r²SCAN run on Cs2 S3 Si1 (space group C2/m, No. 12), -1.5% uniaxial strain along [010] (remark: without LO-TO splitting) finished: highest-frequency Γ mode without LO–TO splitting = 583 cm⁻¹
HSE run on CoPt3 (space group Pm-3m), +2.4% shear strain between [110] and [001] (remark: without LO-TO splitting) finished: highest-frequency Γ mode without LO–TO splitting = 208 cm⁻¹
SevenNet-0 (machine-learned potential) run on C1 N3 Nb2 V2 (space group P2/m, No. 10) (remark: without LO-TO splitting) finished: highest-frequency Γ mode without LO–TO splitting = 609 cm⁻¹
SG4 run on TiGeO4 (space group I-4m2) (remark: without LO-TO splitting) finished: highest-frequency Γ mode without LO–TO splitting = 741 cm⁻¹
SevenNet-0 (machine-learned potential) run on Y6C2NO3 (space group C2/m), at 2 GPa (remark: without LO-TO splitting) finished: highest-frequency Γ mode without LO–TO splitting = 483 cm⁻¹
GGA-PBEsol run on CdBe2STe2 (space group C222) (remark: without LO-TO splitting) finished: highest-frequency Γ mode without LO–TO splitting = 469 cm⁻¹
r2SCAN+D3(BJ) run on TiMo3S6Te2 (space group P3m1) (remark: without LO-TO splitting) finished: highest-frequency Γ mode without LO–TO splitting = 445 cm⁻¹
GGA-PBEsol run on MgZn2SSe2 (space group P3m1), on the lattice of MgCd2SSe2 (remark: without LO-TO splitting) finished: highest-frequency Γ mode without LO–TO splitting = 266 cm⁻¹
GGA-PBEsol run on As1 Be2 P3 Sn2 (space group C2, No. 5), +2.4% biaxial strain in the (001) plane (remark: without LO-TO splitting) finished: highest-frequency Γ mode without LO–TO splitting = 546 cm⁻¹
GGA-PBEsol run on Pb1 Se1 Te3 Zn3 (space group Pmm2, No. 25), on the lattice of PbCd3SeTe3 (remark: without LO-TO splitting) finished: highest-frequency Γ mode without LO–TO splitting = 145 cm⁻¹
DFT-LDA run on inverse perovskite Ca3SnO (remark: without LO-TO splitting) finished: highest-frequency Γ mode without LO–TO splitting = 314 cm⁻¹
MACE-MPA-0+D3(BJ) (machine-learned potential) run on As1 F4 (space group P1, No. 1), at 1.5 GPa (remark: without LO-TO splitting) finished: highest-frequency Γ mode without LO–TO splitting = 715 cm⁻¹
GGA-PBEsol run on Cu1 Pd2 Zn1 (space group Fm-3m, No. 225), +1.6% biaxial strain in the (110) plane (remark: without LO-TO splitting) finished: highest-frequency Γ mode without LO–TO splitting = 222 cm⁻¹
PET-MAD-S 1.6 (machine-learned potential) run on I1 La3 O4 (space group P4/mmm, No. 123) (remark: without LO-TO splitting) finished: highest-frequency Γ mode without LO–TO splitting = 494 cm⁻¹
HSE run on Ni1 P4 Pd3 Ru4 (space group P-43m, No. 215) (remark: without LO-TO splitting) finished: highest-frequency Γ mode without LO–TO splitting = 427 cm⁻¹
HSE12s run on Ag1 Cu1 Ti1 (space group I4mm, No. 107) (remark: without LO-TO splitting) finished: highest-frequency Γ mode without LO–TO splitting = 233 cm⁻¹
r²SCAN run on CaAl2O4 (space group P21/m), +1.2% uniaxial strain along [100] (remark: without LO-TO splitting) finished: highest-frequency Γ mode without LO–TO splitting = 761 cm⁻¹
PET-MAD-S 1.6 (machine-learned potential) run on Ge1 Ir1 W1 (space group F-43m, No. 216) (remark: without LO-TO splitting) finished: highest-frequency Γ mode without LO–TO splitting = 218 cm⁻¹
GGA-PBEsol run on Ge1 Si3 W2 (space group P4mm, No. 99) (remark: without LO-TO splitting) finished: highest-frequency Γ mode without LO–TO splitting = 438 cm⁻¹
GGA-PBEsol run on corundum-type In2O3, -0.75% biaxial strain in the (11-20) plane (remark: without LO-TO splitting) finished: highest-frequency Γ mode without LO–TO splitting = 596 cm⁻¹ [measured: unstrained In2O3 (R-3c): highest zone-centre phonon 590.3 cm⁻¹ (powder, room-temperature Raman scattering)]
GGA-PBEsol run on Pt2 S7 Sn2 Te1 (space group Cm, No. 8), +3.6% shear strain between [001] and [010] (remark: without LO-TO splitting) finished: highest-frequency Γ mode without LO–TO splitting = 333 cm⁻¹
GGA-PBEsol run on Hf1 In1 Ti1 Zn1 (space group P4mm, No. 99) (remark: without LO-TO splitting) finished: highest-frequency Γ mode without LO–TO splitting = 229 cm⁻¹
HSE run on Bi4Se3O4 (space group Amm2), -1.2% biaxial strain in the (010) plane (remark: without LO-TO splitting) finished: highest-frequency Γ mode without LO–TO splitting = 433 cm⁻¹
optPBE-vdW run on Cu1 La1 Se2 (space group R-3m, No. 166) (remark: without LO-TO splitting) finished: highest-frequency Γ mode without LO–TO splitting = 298 cm⁻¹